Computed values

Co3Ru (P-6m2)
functional: DFT (r2SCAN)
bulk modulus: 241 GPa

Hf4Al3C6 (P63/mmc)
functional: DFT (r2SCAN)
bulk modulus: 217 GPa

layered LiFeO2 (R-3m)
functional: r2SCAN+U
bulk modulus: 131 GPa
experiment: LiFeO2 (disordered rock salt, Fm-3m): bulk modulus = 152.8 GPa (300 K, synchrotron powder XRD)

Hf2RuSi2 (P4/mbm)
functional: DFT (r2SCAN)
bulk modulus: 190 GPa

La2Ni4InAl (P-3m1)
functional: DFT (r2SCAN)
bulk modulus: 80 GPa

YPdSb2 (P4/nmm)
functional: DFT (r2SCAN)
bulk modulus: 74 GPa

RuMo2Se4 (P-1)
functional: DFT (r2SCAN)
bulk modulus: 48 GPa

Co2CuGe2 (Pmma)
functional: DFT (r2SCAN)
bulk modulus: 175 GPa